Mn$_2$Cl$_5$ (P2$_1$) / r²SCAN+U+rVV10 / largest local moment: 4.42 Bohr magnetons / μ$_{0M}$: 0.00 T / E(lowest non-FM order) − E(FM): -7 meV per magnetic atom
KCsO (P4/nmm) / DFT (r2SCAN) / ρ: 4.27 g/cm3 / ΔE vs. competing phases: 32 meV/atom / cohesive energy per atom: 2.57 eV/atom
InAgS$_2$ (R-3m) / DFT (r2SCAN) / enthalpy of formation: -0.53 eV/atom
ordered Mg$_{0.5}$Cd$_{0.5}$O (P4/mmm) / hybrid DFT (HSE06) / theoretical smallest valence-to-conduction band separation at the same k-point: 3.67 eV
Mo$_2$WSe$_6$ (P-62m) / r²SCAN+D4 / theoretical energy gap: 1.38 eV
MgTi$_2$O$_{10}$P$_2$ (P2$_1$/c) / DFT (r2SCAN) / ρ: 3.27 g/cm3 / ΔE vs. competing phases: -12 meV/atom / cohesive energy per atom: 6.01 eV/atom
Be$_2$Re (Fd-3m) / DFT (r2SCAN) / cell volume per atom: 9.7 Å3/atom
CuCaAs (P6$_3$/mmc), compare: mixture / DFT-LDA / V$_0$ (LDA): 18.54 Å3/atom / LDA formation energy: -0.870 eV/atom
Fe2BrF5 (P4/mmm) / DFT (r2SCAN) / largest local moment: 3.90 Bohr magnetons / μ$_{0M}$: 0.00 T / E(lowest non-FM order) − E(FM): -237 meV per magnetic atom
FeSrO$_4$ (I4$_1$/a) / DFT (r2SCAN) / ρ: 4.18 g/cm3 / ΔE vs. competing phases: 69 meV/atom / cohesive energy per atom: 4.81 eV/atom
SnSr$_2$ (Fm-3m), temperature: 300, doping: 20 / scattering in proportion to the density of states in r²SCAN with spin-orbit coupling / n-type Seebeck coefficient S (n = 10²⁰ cm⁻³, T = 300 K, scattering rate ∝ DOS): -96 uV/K / Seebeck coefficient α at 300 K for 10²⁰ cm⁻³ hole doping with relaxation time τ ∝ 1/DOS: 123 uV/K
WHgO$_4$ (Pnc2) / r²SCANh / net magnetic moment μ: 0.00 μ_B/atom
orthorhombic MnPrO$_3$ / r²SCAN+U / ρ: 6.63 g/cm3 / ΔE vs. competing phases: -59 meV/atom / N(E$_F$): 0.03 per eV per atom
Sc$_2$LiCsS$_4$ (R-3m) / r²SCAN+rVV10 / cell volume per atom: 21.5 Å3/atom
RbCu2TaTe4 (Ama2) / DFT (PBE) / enthalpy of formation: -0.46 eV/atom
Si$_2$O$_3$Br$_2$ (I4$_1$) / r²SCAN+rVV10 / ρ: 3.12 g/cm3 / ΔE vs. competing phases: 44 meV/atom / cohesive energy per atom: 5.26 eV/atom
Ga1 Ge5 Mn6 Tb1 (No. 187) / DFT (r2SCAN) / cell volume per atom: 15.4 Å3/atom
BiLaNa$_2$Te$_4$ (P2/m) / HSE06+D3 / enthalpy of formation: -1.11 eV/atom
PbTeO$_3$ (P4$_1$) / DFT (r2SCAN) / ρ: 7.36 g/cm3 / ΔE vs. competing phases: -10 meV/atom / cohesive energy per atom: 3.94 eV/atom; vs measured: PbTeO3 (cubic): density = 7.51 g/cm³ (X-ray density)
RuCrCl$_6$ (P-62m) / r²SCAN+U (remark: the magnetic order is undecided) / largest local moment: 2.72 Bohr magnetons / μ$_{0M}$: 0.00 T
Cs2AgEuCl6 (Fm-3m) / DFT (r2SCAN) / ρ: 3.92 g/cm3 / ΔE vs. competing phases: -30 meV/atom / cohesive energy per atom: 3.45 eV/atom
double perovskite OsYSr$_2$O$_6$ / DFT (r2SCAN) / largest local moment: 1.37 Bohr magnetons / μ$_{0M}$: 0.00 T / E(lowest non-FM order) − E(FM): -48 meV per magnetic atom; vs measured: ordered moment = 1.91 μB (powder, for Os, neutron diffraction)
ScYGe (I4/mmm) / DFT (r2SCAN) / ρ: 4.92 g/cm3 / ΔE vs. competing phases: -31 meV/atom / cohesive energy per atom: 4.86 eV/atom / N(E$_F$): 0.53 per eV per atom
ZrOSe (P4/nmm) / r²SCAN+D4 / net magnetic moment μ: 0.00 μ_B/atom